* cubic AgCuSrBa in No. 216: PET-OMat-S (machine-learned potential) lowest optical phonon at the zone centre (negative if imaginary) 49.05 cm⁻¹
* trigonal Al2NbHf3 in No. 164: PBEsol volume 19 Å³/atom
* Zr2V2CN3 in Cmmm: HISS calculated band gap 0.0 eV
* monoclinic Al2Cu2Ag in No. 8: PBEsol volume 14 Å³/atom
* trigonal Al2Mg2S3Te2 in No. 164, biaxially strained by -1.6% in the (0001) plane: optB86b-vdW energy relative to the unstrained cell 4.496 meV/atom, mean in-plane stress, positive in tension -1.883 GPa
* monoclinic SnCaCl4 in No. 12, keeping the CaSnBr4 lattice: LDA (remark: without LO-TO splitting) top optical phonon 240 cm-1
* TaNb2Au6 in R-3m, at 6 GPa: r2SCAN volume 17 Å³/atom
* trigonal NiSrTeO6 in No. 149: PBEsol+U (remark: doubtful) hole mass (harmonic mean over directions) 3.220 m_e
* cubic AlNbO4 (aluminum orthoniobate) in No. 216, keeping the AlVO4 lattice: B3PW91 calculated smallest direct gap 7.330 eV
* trigonal InAg2PdCo in No. 156, biaxially strained by +1.6% in the (0001) plane: PBEsol density of states within about 0.2 eV of the Fermi level 1.075 states/eV per atom, spin polarisation near the Fermi level -65.47 %, largest spin moment on one atom 1.860 μB, energy relative to the unstrained cell 5.181 meV/atom, mean in-plane stress, positive in tension 2.932 GPa
* monoclinic TiTa3CN3 in No. 6: HSE06 (remark: doubtful: it includes the strain energy of another functional's geometry) energy of formation -1.1 eV/atom
* orthorhombic Rh2Re in No. 63, biaxially strained by -2% in the (010) plane: PBEsol density of states within about 0.2 eV of the Fermi level 0.601 states/eV per atom, energy relative to the unstrained cell 24.91 meV/atom, mean in-plane stress, positive in tension -15.09 GPa
* Hf2TiSnC4 in P3m1: mTASK mean electron mass 0.59 m_e
* HfZrNb2V4Ge4 in I4mm: PBEsol energy of formation -0.6 eV/atom
* hexagonal SrO (strontium monoxide) in No. 194: PBEsol calculated band gap 2.6 eV; vs lab value: SrO (Fm-3m): band gap 5.7 eV
* tetragonal TaGe2 (tantalum digermanide) in No. 140: PBEsol energy of formation -0.1 eV/atom
* rhombohedral Lu2AsBi in No. 166, biaxially strained by -1.2% in the (0001) plane: HSE06 density of states within about 0.2 eV of the Fermi level 0.126 states/eV per atom, energy relative to the unstrained cell 2.922 meV/atom, mean in-plane stress, positive in tension -1.491 GPa
* trigonal Zr2Hf3S6Se4 in No. 156: HSE06+D3(BJ) bulk modulus 45 GPa
* trigonal Zr2Ru3Si in No. 164: r2SCAN shear modulus (Hill average) 101.7 GPa, Young's modulus (Hill average) 264.1 GPa, highest zone-centre vibration of the computed cell 250.2 cm⁻¹, energy of mixing from RuSi and RuZr in the Pm-3m structure -37.68 meV/atom, Poisson's ratio (Hill average) 0.298, longitudinal speed of sound in a polycrystal 6.244 km/s
* rhombohedral MgCd3SeTe3 in No. 160: LDA calculated band gap 0.4 eV
* cubic PdLaP in No. 216: PBEsol (remark: without LO-TO splitting) top optical phonon 197 cm-1
* Cu2InGaSeTe3 in P1, at 6 GPa: PBEsol volume 25 Å³/atom
* tetragonal Ru2TaSb in No. 123: r2SCAN density 12.97 g/cm³, mean distance to the nearest neighbour 2.779 Å, lattice constant a 4.241 Å, lattice constant c 3.594 Å, mean distance from the Ta site to its 14 nearest neighbours 2.958 Å
* rhombohedral Zn2Cd2S3Te in No. 160: PBEsol shear modulus (Hill average) 18.24 GPa, Young's modulus (Hill average) 49.58 GPa, elastic constant C11 85.60 GPa, elastic constant C12 42.84 GPa, elastic constant C13 40.07 GPa, elastic constant C33 114.0 GPa
* trigonal IrRuMoO6 in No. 156, biaxially strained by -1% in the (0001) plane: PBEsol calculated band gap 0.0 eV
* cubic RbTaF6 (rubidium hexafluorotantalate(V)) in No. 225: HISS calculated smallest direct gap 9.896 eV
* rhombohedral Pd (palladium) in No. 166: WC density of states within about 0.2 eV of the Fermi level 2.277 states/eV per atom
* trigonal Be6TeO5 in No. 157: DD-PBE0 calculated band gap 4.7 eV
* tetragonal ScCuTe2 in No. 122: PBEsol bulk modulus 52 GPa
* La2TaNb3Co4 in C222: r2SCAN (remark: without LO-TO splitting) top optical phonon 260 cm-1
* cubic SnPt2Y in No. 225: r2SCAN density 12.75 g/cm³, mean distance to the nearest neighbour 2.935 Å, lattice constant a 6.778 Å, mean distance from the Pt site to its 14 nearest neighbours 3.130 Å
* orthorhombic NbTa2TiC4 in No. 25: r2SCAN lattice constant a 3.137 Å, lattice constant b 4.441 Å, lattice constant c 6.273 Å, density 10.46 g/cm³, mean distance to the nearest neighbour 2.204 Å